Simulation summary

ordered Si<sub>0.125</sub>Ge<sub>0.875</sub> in Cm, no. 8, (010) in-plane biaxial strain of +1%
functional: DFT (PBE)
calculated energy band gap: 0.00 eV

WMo<sub>3</sub>S<sub>6</sub>Se<sub>2</sub> in Pm, no. 6, uniaxial strain ε = -1% along [010]
functional: PBE0@PBE
calculated minimum vertical band gap: 2.559 eV

HgZn<sub>2</sub>S<sub>3</sub> in P3m1, no. 156, (0001) in-plane biaxial strain of -1%
functional: DFT (PBEsol)
hole conductivity effective mass (directional harmonic mean): 0.284 mₑ
energy difference ΔE with respect to the unstrained lattice: 1.746 meV atom⁻¹
average in-plane stress (tensile positive): -1.202 GPa

rhombohedral BiAlO<sub>3</sub> in R3c, no. 161
functional: MACE-MPA-0 (machine-learned potential)
mean atomic volume: 11.6 Å³ per atom

La<sub>2</sub>ScIn<sub>9</sub> in P-3m1, no. 164
functional: SevenNet-l3i5 (machine-learned potential)
lowest q = 0 optical phonon frequency ν<sub>opt</sub> (minus sign if imaginary): 33.67 cm⁻¹

wurtzite ZnS, (10-10) in-plane biaxial strain of -1%
functional: DFT (PBE)
mean atomic volume: 20.0 Å³ per atom
expt.: unstrained ZnS (P63mc): volume 19.81 Å³/atom (diffraction)

MgCd<sub>4</sub>ZnTe<sub>6</sub> in Cm, no. 8, (001) in-plane biaxial strain of +0.5%
functional: PET-MAD-S 1.6+D3(BJ) (machine-learned potential)
mean atomic volume: 33.2 Å³ per atom

InSbSTe<sub>2</sub>, two-dimensional structure
functional: hybrid DFT (HSE06)
calculated minimum vertical band gap: 1.468 eV

AlAs in P6<sub>3</sub>/mmc, no. 194
functional: rev-vdW-DF2
lowest q = 0 optical phonon frequency ν<sub>opt</sub> (minus sign if imaginary): -129.6 cm⁻¹

tetragonal HfO<sub>2</sub>, (001) in-plane biaxial strain of -2.4%
functional: mBJ
calculated energy band gap: 6.54 eV
expt.: HfO2 (phase not stated): band gap 6.0 eV (gate dielectric)

Sn<sub>4</sub>SiGe<sub>3</sub>N<sub>8</sub> in P1, no. 1
functional: MACE-MPA-0 (machine-learned potential)
compression modulus: 38 GPa

Li<sub>2</sub>WO<sub>4</sub> in Fd-3m, no. 227, (001) in-plane biaxial strain of +1.2%
functional: DFT (PBEsol)
energy difference ΔE with respect to the unstrained lattice: 0.700 meV atom⁻¹
average in-plane stress (tensile positive): 1.138 GPa

RePtNiGa in F-43m, no. 216
functional: MACE-MPA-0 (machine-learned potential)
remark: not the ground state; without LO-TO splitting
highest-frequency Γ mode without LO–TO splitting: 164 cm⁻¹

Al4Se3S in P3m1
functional: DFT-LDA
mean atomic volume: 23.2 Å³ per atom

Pd8Ge3Si in Pmm2
functional: DFT (r2SCAN)
density: 10.26 g/cm3
average nearest-neighbor distance: 2.502 Å
lattice constant a: 4.372 Å
lattice constant b: 5.666 Å
lattice constant c: 7.171 Å
avg. 1NN shell distance (Pd site): 2.792 Å

Ga5P2As2Sb in R3m
functional: GFN1-xTB (tight binding)
lowest q = 0 optical phonon frequency ν<sub>opt</sub> (minus sign if imaginary): 24.47 cm⁻¹

V<sub>6</sub>GaPb in Pm-3, no. 200
functional: PET-OMat-S (machine-learned potential)
polycrystalline shear modulus in the Voigt-Reuss-Hill approximation: 18.49 GPa
VRH Young's modulus: 53.12 GPa
C11: 181.3 GPa
C12: 118.5 GPa
C44: 12.77 GPa
polycrystalline Poisson's ratio ν (Hill average): 0.436

ordered AlP<sub>0.5</sub>As<sub>0.5</sub> in R3m, no. 160
functional: PET-OMAD-S (machine-learned potential)
C44: 33.96 GPa
polycrystalline Poisson's ratio ν (Hill average): 0.282
calculated Vickers hardness (empirical relation): 5.844 GPa
longitudinal wave velocity of the polycrystalline aggregate: 6.442 km s⁻¹
polycrystalline transverse sound velocity: 3.552 km s⁻¹
Debye temperature from elastic constants: 422.9 K

Ti<sub>2</sub>TaVSi<sub>4</sub> in Pmm2, no. 25, (001) in-plane biaxial strain of +1%
functional: SevenNet-0 (machine-learned potential)
remark: doubtful: it relaxed to a cell whose proportions differ from the given one's by over 8%
mean atomic volume: 15.3 Å³ per atom

CuInTe<sub>2</sub> in R3m, no. 160
functional: PET-OMAD-S (machine-learned potential)
mean atomic volume: 29.6 Å³ per atom
expt.: CuInTe2 (I-42d): volume 29.33 Å³/atom (diffraction)

tetragonal LaBiSc2O6 in P4/mmm, no. 123
functional: AM05
calculated energy band gap: 1.84 eV

Hf2ZrSiO8 in P2, on the lattice of Hf2ZrTiO8
functional: DFT (PBE)
remark: doubtful
hole conductivity effective mass (directional harmonic mean): 4.078 mₑ

Sc<sub>2</sub>O<sub>3</sub> in R-3c, no. 167
functional: DFT-LDA
density: 4.096 g/cm3
average nearest-neighbor distance: 2.038 Å
lattice constant a: 5.265 Å
lattice constant c: 13.97 Å
average Sc-site bond length (6 nearest neighbors): 2.099 Å
expt.: Sc2O3 (body-centred cubic, Ia-3): density 3.864 g/cm³

ordered Ga<sub>0.2</sub>Al<sub>0.8</sub>Sb in Imm2, no. 44
functional: DFT (PBEsol)
electron band mass: 0.17 mₑ